At the DFT (r2SCAN) level, CaTi2Bi2O in P4/mmm shows a largest magnetic moment from the spin density integrated over an atomic sphere of 0.51 μB. At the r2SCAN+U level, AgCuCrF6 in C2/c shows a largest magnetic moment from the spin density integrated over an atomic sphere of 2.40 μB. According to DFT (r2SCAN), LaCrGa₅ in P4/mmm, #123 has a largest magnetic moment from the spin density integrated over an atomic sphere of 3.00 μB. At the DFT (r2SCAN) level, HfFeSn in P-62m, #189 shows a largest magnetic moment from the spin density integrated over an atomic sphere of 2.10 μB. According to DFT (r2SCAN), Y₃AuZn in Cmcm, #63 has a largest magnetic moment from the spin density integrated over an atomic sphere of 0.25 μB. According to DFT (r2SCAN), Na₂MnRh₂Se₆ in C2/m, #12 has a largest magnetic moment from the spin density integrated over an atomic sphere of 3.31 μB. At the DFT (r2SCAN) level, W6Mo5Fe in P-1 shows a largest magnetic moment from the spin density integrated over an atomic sphere of 2.87 μB. According to DFT (r2SCAN), Sc₄ZnC₂S in P-6m2, #187 has a largest magnetic moment from the spin density integrated over an atomic sphere of 0.19 μB. At the DFT (r2SCAN) level, ScCrPd₁₄ in P4/mmm, #123 shows a largest magnetic moment from the spin density integrated over an atomic sphere of 3.32 μB. At the DFT (r2SCAN) level, La3Co3Zn in Cmcm shows a largest magnetic moment from the spin density integrated over an atomic sphere of 1.56 μB and an E(best non-AM order) − E(best AM order) of -132 meV per magnetic atom. At the r2SCAN+U level, Fe₂SiO₄ in R-3, #148 shows a largest magnetic moment from the spin density integrated over an atomic sphere of 3.50 μB. Measurements on Fe2SiO4 (Pnma) find an ordered moment of 4.4 μB (single crystal, for Fe, single-crystal neutron diffraction). According to r2SCAN+rVV10, Fr₂LiEuBr₆ in Fm-3m, #225 has a largest magnetic moment from the spin density integrated over an atomic sphere of 6.25 μB. According to r2SCAN+U, Li₂NiP₂O₇ in P2₁, #4 has a largest magnetic moment from the spin density integrated over an atomic sphere of 1.73 μB, an average spin splitting within 1 eV below the valence band maximum of 0.022 eV, an average spin splitting in the lowest 1 eV of unoccupied states of 0.004 eV and an E(best non-AM order) − E(best AM order) of 0.3 meV per magnetic atom. According to DFT (r2SCAN), Y₆Co₂Ge in Immm, #71 has a largest magnetic moment from the spin density integrated over an atomic sphere of 1.17 μB. According to r2SCAN+rVV10, RbLiReCl6 in P-31c has a largest magnetic moment from the spin density integrated over an atomic sphere of 1.83 μB. At the r2SCAN+U level, Bi₂ZnCrO₆ in Cm, #8 shows a largest magnetic moment from the spin density integrated over an atomic sphere of 1.60 μB.